C5H7CdCl2NO2 (P212121): calculated and measured properties

Volume: calculated: r²SCAN+rVV10 12.11 Å³/atom | expt.: 12.53 Å³/atom (268 K, diffraction)